Computed values

Zn5SSe3Te (Imm2), -1.5% biaxial strain in the (001) plane; DFT-LDA; electron effective mass 0.10 electron masses
LiCrS2 (C2/m); MACE-MPA-0 (machine-learned potential); volume 16.0 Å³ per atom; vs lab value: LiCrS2 (P-3m1): volume 15.57 Å³/atom (diffraction)
HfV3O8 (C222); r2SCAN meta-GGA; magnetic moment 0.25 μB per atom
NaMoO2 (R-3m), (11-20)-plane biaxial strain: +0.75%; DFT (PBEsol); volume 10.3 Å³ per atom
ordered Mg0.25Cd0.5Zn0.25S (P3m1); MACE-MPA-0+D3(BJ) (machine-learned potential); volume 23.1 Å³ per atom
ordered In0.5Al0.5Sb (P3m1), under uniaxial strain of +1.5% in the [11-20] direction; GW (G0W0 from PBE); theoretical smallest direct gap 0.832 eV
Fe2CoMn (P4/mmm); MACE-MPA-0 (machine-learned potential); formation energy 0.05 eV per atom
ordered Ga0.5Al0.5N (P3m1), (0001)-plane biaxial strain: -1.5%; DFT (PBE); electron effective mass 0.26 electron masses
ordered CaTi0.5Zr0.5O3 (P4/mmm), cell parameters taken from Pb2TiZrO6; HSE06 hybrid DFT; theoretical band gap 3.79 eV
C16 Zr2Ni; DFT (PBE); density of states within about 0.2 eV of the Fermi level 1.092 states/eV per atom
ordered Sn1.5Si1.5N4 (Pm), (010)-plane biaxial strain: +1.2%; DFT (PBEsol); electron effective mass 0.28 electron masses
Cr3Si-type Ti3Pt; r2SCAN meta-GGA; volume 15.9 Å³ per atom; vs lab value: volume 15.91 Å³/atom (diffraction)
PbGeCSi (P3m1); r2SCAN meta-GGA (remark: doubtful: it includes the strain energy of another functional's geometry); formation energy 0.62 eV per atom
CdPb4Se5 (I-4m2); DFT (PBE); theoretical band gap 0.78 eV
Ga2AlAs3 (P3m1), -1.2% biaxial strain in the (0001) plane; PBEsol+D3(BJ); hole mass (harmonic mean over directions) 0.149 m_e
Ge5Si (P-62m); GFN1-xTB (tight binding); volume 23.9 Å³ per atom
HfSeTe, two-dimensional structure, in-plane strain: +1.2%, biaxial; DFT (PBE); energy relative to the unstrained cell 2.348 meV/atom; mean in-plane stress, positive in tension 0.831 N/m
ordered Sb0.5P0.5AsGa (Cm); DFT (PBEsol); formation energy -0.03 eV per atom
CrB-type calcium monosilicide (Cmcm); SevenNet-l3i5 (machine-learned potential); volume 23.8 Å³ per atom; vs lab value: volume 24.22 Å³/atom (diffraction)
trinickel silicide (Pm-3m); CHGNet 0.3.0 (machine-learned potential); volume 10.7 Å³ per atom
trigonal tellurium (P3221); PET-MAD-S 1.6 (machine-learned potential); elastic constant C44 22.85 GPa; Poisson's ratio (Hill average) 0.300; longitudinal speed of sound in a polycrystal 2.227 km/s; transverse speed of sound in a polycrystal 1.190 km/s; elastic Debye temperature 119.2 K; vs lab value: C44 32.7 GPa (trigonal, single crystal, 298 K), Poisson's ratio 0.33 (hexagonal), longitudinal speed of sound 2610 m/s, or 2.61 km/s, transverse speed of sound 1.41 km/s (polycrystal, 98% dense, ultrasonic pulse-echo), Debye temperature 153 K (trigonal)
Mg2HgCo3O6 (P3m1); DFT (PBE); volume 10.7 Å³ per atom
PbAs2Se2Te2 (R-3m); DFT-LDA; shear modulus (Hill average) 28.17 GPa; Young's modulus (Hill average) 69.76 GPa; elastic constant C11 106.3 GPa; elastic constant C12 25.26 GPa; elastic constant C13 28.86 GPa; elastic constant C33 47.97 GPa
SnSe2 (Fd-3m); MACE-MPA-0 (machine-learned potential); volume 27.9 Å³ per atom; vs lab value: SnSe2 (P-3m1): volume 25.74 Å³/atom (diffraction)